{"formula": "Ag4Bi2O5", "sg": "Pnna, #52", "experimental value": "volume = 16.22 Å³/atom (diffraction)", "xc": "HSE", "volume [Å³/atom]": 17}
{"formula": "Ta2CuGeSi2As", "sg": "P4/nmm, #129", "xc": "r²SCAN", "formation energy [eV/atom]": -0.4}
{"formula": "Ba5Sn4O13", "sg": "I4/mmm, #139", "xc": "QSGW with the vertex", "band gap by QSGW with the vertex [eV]": 4.34, "least direct gap by QSGW with the vertex [eV]": 4.62}
{"formula": "TiWO5", "sg": "C2/m, #12", "xc": "r²SCAN+U", "calculated least direct gap [eV]": 2.67}
{"formula": "Cs3Y2I9", "sg": "P63/mmc, #194", "xc": "PBEsol ΔSCF, scaled to measurement", "estimated energy of Ce³⁺'s lowest 4f-5d absorption [eV]": 3.15}
{"formula": "antifluorite Ca2Si", "xc": "DD-RSH-CAM", "calculated excess of the least direct gap over the band gap by DD-RSH-CAM [eV]": 0.04}
{"formula": "CrCoB", "sg": "Pnma, #62", "case": "(012) surface plane", "xc": "r²SCAN", "surface energy [J/m2]": 3.1}
{"formula": "CeZr6Sn16TcO48", "sg": "C2/m, #12", "xc": "PBE0", "remark": "the magnetic order is undecided", "magnetic moment [μB/atom]": 0.0}
{"formula": "YPtGe", "sg": "Pnma, #62", "case": "(210) surface plane", "xc": "r²SCAN", "surface energy [J/m2]": 1.4}
{"formula": "Sr2FeTiO6", "sg": "P4/mmm", "xc": "r²SCAN+U", "shear modulus [GPa]": 110, "Young's modulus [GPa]": 274}
{"formula": "Li2CuPO4", "sg": "P3221, #154", "xc": "HSE", "formation energy [eV/atom]": -2.1}
{"formula": "BaAl4", "sg": "I4/mmm, #139", "case": "neutral Al vacancy", "xc": "r²SCAN with the RPA's correction", "energy of a vacancy of the most electronegative element with the RPA's correction [eV]": 1.41}
{"formula": "zinc-blende GaAs", "experimental value": "density = 5.32 g/cm³ (zincblende, 300 K), cohesive energy = 3.26 eV per atom (bulk 3D crystal)", "xc": "r²SCAN+rVV10", "density [g/cm³]": 5.34, "energy above competing phases [meV/atom]": -441, "cohesive energy [eV/atom]": 3.49}
{"formula": "Mg3Ta2Mo2Si2N10", "sg": "P-3m1", "case": "(0001) surface", "xc": "r²SCAN", "work function [eV]": 5.6}
{"formula": "sulvanite-type Cu3TaSe4", "case": "substitutional As on the Se site", "xc": "the study of a defect (r²SCAN+rVV10, against HSE06's band edges)", "defect's formation energy in mid-gap, under the growth that favours it [eV]": 0.67}
{"formula": "Na3Sc7Zr3S15", "sg": "Cm", "xc": "r²SCAN", "magnetic moment [μB/atom]": 0.0}
{"formula": "Ta48Ge15S", "sg": "P1, #1", "xc": "r²SCAN", "shear modulus [GPa]": 82, "Young's modulus [GPa]": 219}
{"formula": "ScGaTeO6", "sg": "P42nm", "xc": "an optimally tuned hybrid (PBE-based, with a spin-orbit correction)", "calculated excess of the least direct gap over the band gap, by the optimally tuned hybrid [eV]": 0.00}
{"formula": "Ba6Ti3Te2O18", "sg": "Cm", "case": "(112) surface", "xc": "r²SCAN", "surface energy [J/m2]": 0.9}
{"formula": "Pd2Ta5Mo2N6", "sg": "R3m, #160", "case": "(0001) surface plane", "xc": "r²SCAN", "remark": "on (0001), next to Pd", "barrier to splitting adsorbed H2 in r2SCAN [eV]": 0.16, "transition-state energy for splitting H2 in r2SCAN [eV]": -0.12, "energy of H2's fragments side by side in r2SCAN [eV]": -0.76}
{"formula": "Sc2Te3", "sg": "P21/m, #11", "xc": "GGA-PBEsol", "magnetic moment [μB/atom]": 0.0}
{"formula": "CsC8Te", "sg": "Pmmm, #47", "case": "(001) surface plane", "xc": "r²SCAN+rVV10", "surface energy [J/m2]": 0.1}
{"formula": "Sr4La5In5Ta2O24", "sg": "P1, #1", "xc": "r²SCAN", "formation energy [eV/atom]": -3.0}
{"formula": "Tl2MgB4O10", "sg": "P21/c, #14", "xc": "HSE", "calculated least direct gap [eV]": 2.91}